A 2D sheet of titanium disulfide (at the lattice parameters of SnS2) was studied in HSE06, where its ionization energy equals 6.86 eV. Within PW91, TiHf2Si6 [C222] (on the lattice of TiTa2Si6) is found to have a density of states within about 0.2 eV of the Fermi level of 0.374 states/eV per atom. TiTa2Hf2Se10 [P3m1, No. 156] (under biaxial strain of +1.5% in the (0001) plane) was studied in PBE+D3(BJ), where its density of states within about 0.4 eV of the Fermi level equals 0.362 states/eV per atom, its energy relative to the unstrained cell equals 4.101 meV/atom and its mean in-plane stress, positive in tension equals 2.001 GPa. HgAu2SiTe4 [I-42m, No. 121] was studied in r2SCAN, where its energy of formation equals -0.07 eV/atom. Within r2SCAN, cubic perovskite barium iridate is found to have a volume of 13.2 Å³/atom. In the lab, it shows a volume of 13.79 Å³/atom (diffraction). Within MACE-MPA-0 (machine-learned potential), AlB4N4P [R3m] (+1.5% biaxial strain in the (0001) plane) is found to have an energy relative to the unstrained cell of 5.346 meV/atom and a mean in-plane stress, positive in tension of 7.193 GPa. platinum was studied in r2SCAN, where its density of states within about 0.2 eV of the Fermi level equals 1.742 states/eV per atom, its mean Fermi velocity equals 4.294 10⁵ m/s, its shear modulus (Hill average) equals 54.00 GPa, its Young's modulus (Hill average) equals 151.9 GPa, its elastic constant C11 equals 331.7 GPa and its elastic constant C12 equals 242.9 GPa. When it is measured, the shear modulus is 64 GPa (approximate, sample dependent), the Young's modulus is 173 GPa (fcc), the C11 is 346.7 GPa (single crystal, 300 K) and the C12 is 251 GPa (cubic, single crystal, 298 K). A 2D sheet of InBiSe3 (under an in-plane biaxial strain of +0.8%) was studied in PBE+SOC (remark: doubtful), where its ionization energy equals 6.10 eV. InPd2Ni2Au2Ge [P3m1, No. 156] was studied in LDA (remark: doubtful), where its density of states within about 0.4 eV of the Fermi level equals 0.779 states/eV per atom. Within r2SCAN, tin antimonide [P4/mmm, No. 123] (under uniaxial strain of +1.5% in the [110] direction, other dimensions fixed) is found to have a density of states within about 0.2 eV of the Fermi level of 0.530 states/eV per atom and a uniaxial stress, positive in tension of 1.312 GPa. Within PBE, MoP [P-6m2] (at 2.5 GPa) is found to have a volume of 14.4 Å³/atom. Experiment gives MoP (P-6m2) at ambient pressure a volume of 14.35 Å³/atom (diffraction). Within r2SCAN, Ti6CN5 [P2/m, No. 10] (uniaxial strain ∥ [010]: +1.5%) is found to have a lattice constant a of 5.197 Å, a lattice constant b of 3.054 Å, a lattice constant c of 7.339 Å, a density of 5.263 g/cm³, a mean distance to the nearest neighbour of 2.114 Å and a shortest distance from N to its first shell of neighbours of 2.111 Å. Within HSE06@PBE, a 2D sheet of Sn2HfS5Se (under an in-plane biaxial strain of -0.75%) is found to have a theoretical band gap of 1.52 eV. GaInO3 [C2/m, No. 12] was studied in PBEsol, where its mean distance from the O site to its first shell of neighbours equals 2.073 Å. AlBaS2F [P4/mmm, No. 123] was studied in PET-MAD-S 1.6 (machine-learned potential), where its energy of formation equals -2.35 eV/atom. Within PBE, Zn3Sn2O5 [R3m, No. 160] is found to have a volume of 14.9 Å³/atom.